* WGeSi (Pm), +2% biaxial strain in the (001) plane: DFT (PBE) calculated band gap E_g 0.00 eV
* LiPt7 (Fm-3m), -0.8% uniaxial strain parallel to [110]: r2SCAN meta-GGA average volume per atom 14.8 Å3/atom; vs measured: unstrained LiPt7 (Fm-3m): volume 14.41 Å³/atom (diffraction)
* BaSrPdO3 (Imm2): DFT (PBEsol) CBM effective mass 0.44 m₀
* LaYAl2O6 (I-42m), biaxially strained by +1.6% in the (001) plane: HSE06@PBE calculated band gap E_g 5.57 eV
* VW3 (Cmmm): r2SCAN+SOC average volume per atom 15.3 Å3/atom
* MnSeO4 (Cmcm), spins alternating (001) planes: SCAN magnetic moment per atom 0.00 Bohr magnetons per atom
* ordered Ba0.5Ca0.5RuO3 (Imm2): DFT (PBE) ΔH_f -1.74 eV per atom
* ordered WS0.5Se1.5 (P3m1), -1.5% uniaxial strain parallel to [1-100]: HSE06@PBE calculated band gap E_g 1.23 eV
* MnAl2TiO6 (R3): PET-OMat-S (machine-learned potential) elastic tensor component C44 79.03 GPa, Poisson's ratio ν_H in the Hill approximation 0.294, longitudinal sound velocity v_l (polycrystalline) 8.433 km/s, transverse sound velocity v_t of the polycrystalline aggregate 4.551 km/s, θ_D from elastic constants 703.8 K
* CaMgCd2Cl8 (P2/m): PBE+D3(BJ) average volume per atom 24.9 Å3/atom
* titanium monosilicide (Cmmm), -1.6% uniaxial strain parallel to [001]: DFT (PBE) density of electronic states g(E) within roughly 0.2 eV on either side of the Fermi level 0.610 states/eV per atom, tension-positive uniaxial stress -2.794 GPa
* Sc5InN6 (P2/m), -2% uniaxial strain parallel to [010]: r2SCAN meta-GGA CBM effective mass 0.31 m₀
* rock-salt VC (Fm-3m): DFT (PBE) ΔH_f -0.50 eV per atom; vs measured: formation enthalpy -0.523 eV/atom (cubic face-centered)
* ditantalum pentoxide (I4/mmm), under 6 GPa: DFT (PBE) average volume per atom 18.5 Å3/atom; vs measured: Ta2O5 (Pmmm) at ambient pressure: volume 12.73 Å³/atom (diffraction)
* ordered Hf0.5Ti0.5IrSi2 (Pm), under 3 GPa: r2SCAN meta-GGA lattice constant a 4.670 Å, lattice constant b 3.849 Å, c lattice constant 6.437 Å, density ρ 10.38 g cm⁻³, average nearest-neighbor distance 2.407 Å, smallest first-neighbour distance of hafnium 2.452 Å
* ordered Si0.25Ge0.75O2 (Immm), biaxially strained by -1% in the (001) plane: DFT (PBE) average volume per atom 9.2 Å3/atom
* iridium(IV) oxide (P42/mnm), +2% uniaxial strain parallel to [001]: DFT (PBE) (remark: doubtful) strain energy per atom 6.549 meV/atom
* ordered WSe1.5Te0.5 (P-3m1), sheared by +5.4% between the [1-100] and [11-20] axes: rVV10 average nearest-neighbor distance 2.590 Å, smallest first-neighbour distance of selenium 2.560 Å, distance from Se to its farthest first-shell neighbor 2.608 Å
* titanium orthosilicate (Cmmm): DFT (PBE) calculated lowest direct bandgap 1.068 eV
* ordered Ge1.5Si1.5N4 (P-6), biaxially strained by +2.4% in the (11-20) plane: PBE0@PBE calculated lowest direct bandgap 4.786 eV
* GeBiSbTe4, 2D form, +3% uniaxial strain along the shortest lattice vector: DFT (PBE) average nearest-neighbor distance 3.019 Å, thickness excluding van der Waals radii 10.85 Å, smallest first-neighbour distance of bismuth 3.055 Å, distance from Bi to its farthest first-shell neighbor 3.295 Å, in-plane transverse strain -0.649 %
* ordered KTa0.5Nb0.5O3 (Fm-3m): r2SCAN+D3(BJ)-ATM ΔH_f -2.88 eV per atom
* V9GaGe2 (Pmmm): DFT (PBE) ΔH_f -0.28 eV per atom
* GaAl4P5 (Imm2), at 0.5 GPa: DFT (PBEsol) (remark: doubtful) CBM effective mass 0.32 m₀
* K2BaGeO4 (I-4), under 6 GPa: PET-OMat-S (machine-learned potential) average volume per atom 17.8 Å3/atom
* TaSnS2Se2 (P3m1), biaxially strained by -1.6% in the (0001) plane: optB88-vdW average volume per atom 22.8 Å3/atom
* rock salt lanthanum monosulphide (Fm-3m): r2SCAN meta-GGA elastic tensor component C44 24.97 GPa, Poisson's ratio ν_H in the Hill approximation 0.285, longitudinal sound velocity v_l (polycrystalline) 5.039 km/s, transverse sound velocity v_t of the polycrystalline aggregate 2.764 km/s, θ_D from elastic constants 311.6 K; vs measured: Debye temperature 276 K (calorimetric, low-temperature specific heat)
* rutile titanium(IV) oxide, biaxially strained by +0.5% in the (001) plane: DFT (PBEsol) (remark: doubtful) minimum optical phonon frequency ω_min at the Γ point (imaginary modes negative) 49.03 1/cm
* tin(II) sulfate (Pnma): HSE06@PBE calculated lowest direct bandgap 5.171 eV
* InAl2P3 (Pmm2), +1% uniaxial strain parallel to [010]: r2SCAN meta-GGA distance from P to its farthest first-shell neighbor 2.547 Å, average Poisson strain -0.265 %
* rubidium hexafluoronickelate(IV) (Fm-3m), +3% biaxial strain in (001), no Poisson relaxation: DFT (PBEsol) calculated band gap E_g 1.72 eV
* TaRuIrCo (Pmmm): r2SCAN meta-GGA average volume per atom 13.8 Å3/atom